According to MACE-MPA-0 (machine-learned potential), BiH6KMg (P3m1, No. 156) has a V/N of 17.7 Å3/atom.

According to r²SCAN, Sr2TiNbO6 (P4/mmm) (+1.6% biaxial strain in the (100) plane) has a N(E) within ~0.2 eV of EF of 0.212 states/eV per atom.

At the GGA-PBEsol level, ordered LiTa0.5Nb0.5O3 (R3, No. 146) (uniaxially strained by -0.8% along [11-20]) shows a V/N of 10.5 Å3/atom.

At the r²SCAN level, MoNbW2 (Pmmm, No. 47) ([100], [001] shear strain component = +1.12%) shows a N(E) within ~0.2 eV of EF of 0.391 states/eV per atom, a ⟨vF⟩ of 7.898 10⁵ m/s, a strain energy of 0.599 meV atom⁻¹ and a σ_shear of 1.064 GPa.

At the rSCAN level, C2CrTa (R-3m, No. 166) shows a calculated band gap Eg of 0.00 eV.

At the PET-OMAD-S (machine-learned potential) level, Ag8LuRbSb4 (C2/m, No. 12) shows a formation energy of -0.13 eV atom⁻¹.

According to GGA-PBEsol, ordered InAs0.5Sb0.5 (P4/mmm, No. 123) has a unit-cell parameter a of 4.152 angstrom, a c lattice constant of 5.843 angstrom, a mass density of 7.029 g/cm^3 and a ⟨dNN⟩ of 2.921 angstrom.

According to GGA-PBEsol, BiO6Sr2Ta (Pmm2, No. 25) (at a pressure of 6 GPa) (remark: doubtful) has a hole effective mass mh* harmonically averaged over directions of 1.215 m_0.

According to PET-OMat-S (machine-learned potential), cuprite (copper(I) oxide) (uniaxially strained by -3% along [111]) has a strain energy of 0.143 meV atom⁻¹ and a longitudinal stress in uniaxial tension (+) or compression (−) of -0.069 GPa.

At the GGA-PBEsol level, AlInO3 (Pm-3m, No. 221) shows a formation energy of -1.88 eV atom⁻¹.

According to HSE06@PBE, Ca3H3P (Pm-3m, No. 221) (constrained to the Ca3PF3 lattice) has a calculated band gap Eg of 3.23 eV.

According to GGA-PBEsol, La3Ir8Ag (R3m) (+0.75% biaxial strain in the (0001) plane) has a V/N of 18.4 Å3/atom.

According to GGA-PBE, In3O6Sc (R3, No. 146) (biaxial ε∥ = -1%, (0001) plane) has a V/N of 12.8 Å3/atom.

Measurements on HfSiO4 (I41/amd) find a highest zone-centre phonon of 1022 cm⁻¹ (powder, Raman spectroscopy). At the GGA-PBE level, HfSiO4 (P-4m2) (remark: without LO-TO splitting) shows a maximum zone-center phonon frequency (no LO-TO splitting) of 752 cm-1.

At the WC level, TiSiO4 (F222) (on the lattice of SnSiO4) shows a calculated band gap Eg of 3.44 eV.

According to GGA-PBEsol, L12 TiZn3 (remark: without LO-TO splitting) has a maximum zone-center phonon frequency (no LO-TO splitting) of 267 cm-1.

At the PET-OMat-S (machine-learned potential) level, ordered Ta0.5Nb0.5As (Imm2, No. 44) (biaxial ε∥ = +0.5%, (001) plane) shows a frequency of the lowest Γ-point optical mode (negative values denote imaginary frequencies) of 130.4 cm-1.

At the GGA-PBE level, ordered LuSb0.75P0.25 (Pm-3m, No. 221) (remark: doubtful) shows a longitudinal wave velocity of the polycrystalline aggregate of 3.756 km s⁻¹, a transverse elastic wave velocity in the polycrystal of 2.176 km s⁻¹ and a Debye temperature derived from elastic moduli of 241.0 K.

At the SevenNet-0+D3(BJ) (machine-learned potential) level, ordered AlIn0.5Ga0.5S3 (R3, No. 146) (remark: without LO-TO splitting) shows a maximum zone-center phonon frequency (no LO-TO splitting) of 375 cm-1.

At the GGA-PBE level, CoNi2Pd (Pmm2, No. 25) (+2.4% (010) biaxial strain, out-of-plane dimension fixed) shows a total magnetic moment per atom of 0.90 μ_B/atom.

At the GGA-PBE level, InN2Y (P21/m, No. 11) (biaxial ε∥ = -1.5%, (010) plane) shows a calculated band gap Eg of 0.79 eV.

At the rSCAN level, lutetium nickel borocarbide (I4/mmm, No. 139) shows a N(E) within ~0.2 eV of EF of 0.495 states/eV per atom.

According to r²SCAN, perovskite scandium chromite has a total magnetic moment per atom of 0.60 μ_B/atom.

At the GFN1-xTB (tight binding) level, CN3Ti4 (C2/m, No. 12) (biaxial ε∥ = +2.4%, (001) plane) shows a strain energy of 13.87 meV atom⁻¹ and a ⟨σ∥⟩ (tension positive) of 8.917 GPa.